formula  symmetry  case  theory  remark  result  lab value
BiSb3Se4Te2  Pm  sheet, 1 layer  PBE+D3(BJ)  -  computed electronic band gap 0.90 eV  -
sodium bismuth disulfide (100) surface  Fdd2, no. 43  6.1 Å slab  GGA-PBE  -  electron affinity 3.98 eV  -
PtTe  R-3m, no. 166  substitutional indium on the platinum site, sublattice concentration 1/14  GGA-PBE  -  DOS near EF (about ±0.4 eV) 0.462 states/eV per atom  -
ThCr2Si2-type Pd2LaAs2 (100) surface  -  6.5 Å slab  WC  -  computed electronic band gap 0.00 eV  bulk Pd2LaAs2 (ThCr2Si2 type, collapsed tetragonal, I4/mmm): band gap 0 eV (a metal, no gap)
PtRh  R-3m, no. 166  neutral vacancy on the platinum sublattice, Rh-rich limit, 32-atom supercell  WC  doubtful: it includes the strain energy of another functional's geometry  energy of formation 1.53 eV  -
cubic dimagnesium stannide (111) surface  -  7.9 Å slab  GGA-PBE  -  computed Eg (direct) 1.105 eV  bulk Mg2Sn (Fm-3m): smallest direct gap 1.2 eV
ScVSi4  -  (110) film, about 8 Å thick (on the ordered crystal's own axes), with La for the outermost Sc  r²SCAN  -  computed electronic band gap 0.00 eV  -
PbF2  Fm-3m  (111) surface, 6.8 Å film  HSE06@PBE  -  computed electronic band gap 5.70 eV  bulk PbF2 (CaF2 type, Fm-3m): band gap 5.0 eV (approximate)
TaVC2 (110) surface  P4/mmm, no. 123  8.6 Å slab  GGA-PBE  -  computed electronic band gap 0.00 eV  -
ZrTi2  P-6m2  (11-20) surface, 11.7 Å film  DFT-LDA  doubtful: it includes the strain energy of another functional's geometry  surface energy 2.08 J m-2  -
LaLuO3  P3m1  (11-20) surface, 5.6 Å film  HSE06@PBE  -  computed electronic band gap 4.14 eV  LaLuO3 (Pnma): optical gap 5.6 eV (at an unstated temperature, on a single crystal)
GeBiSbTe4  R3m, no. 160  -  SevenNet-l3i5 (machine-learned potential)  doubtful: it includes the strain energy of another functional's geometry  ΔHf -0.15 eV per atom  -
TlGaTe2  I4/mcm  Ge substituting for Ga, 1 in 8  r²SCAN  -  substitutional energy 1.28 eV  -
zincblende indium monophosphide (110) surface  -  12.6 Å slab  PBE+D3(BJ)  -  VBM depth below vacuum 5.20 eV  ionisation energy 5.77 eV (single crystal, (110) face, 1x1 surface)
rhombohedral perovskite lanthanum aluminium oxide  -  -  BLYP  doubtful  hole eff. mass (directional harmonic avg.) 1.699 m0  -
GaInAsSb (11-20) surface  R3m, no. 160  4.3 Å slab  GGA-PBE  -  VBM depth below vacuum 5.02 eV  -
ZrCo2Si2 (100) surface  I4/mmm, no. 139  7.4 Å slab  PW91  -  E_vac − EF 4.53 eV  -
Ga4Na (100) surface  I4/mmm, no. 139  6.3 Å slab  GGA-PBEsol  doubtful  DOS near EF (about ±0.2 eV) 0.469 states/eV per atom  -
CoWHf (110) surface  Fmmm, no. 69  8.5 Å slab  GGA-PBEsol  -  surface energy 2.79 J m-2  -
TaNbS2Se2  P3m1, no. 156  substitutional chlorine on the sulfur site (next to 3 Ta), sublattice concentration 1/8  PBE+D3(BJ)  -  a-axis length 3.361 Å; c-axis lattice parameter 12.37 Å; mean dopant–neighbour distance over the 3 closest atoms 2.585 Å; volumetric strain based on volume per atom 0.573 %  -
Ti  Cmmm  Hf substituting for Ti (14-fold site), under +3% of biaxial strain in the (10-10) plane, 8.33% Hf  GGA-PBEsol  -  DOS near EF (about ±0.4 eV) 1.147 states/eV per atom  -
alpha-Ga2O3  R-3c  (0001) surface, 4.5 Å film  GGA-PBEsol  -  electron affinity 3.79 eV  Ga2O3 (β): electron affinity 4 eV (bulk)
anti-CdI2-type ditantalum carbide (10-10) surface  -  10.7 Å slab  DFT-LDA  doubtful: it includes the strain energy of another functional's geometry  surface energy 4.23 J m-2  -
PtAuSn6Ge2  P1  -  GGA-PBEsol  -  ΔH_mix relative to PtAuSn8 (C222) and PtAuGe8 (C222) 9.277 meV/atom  -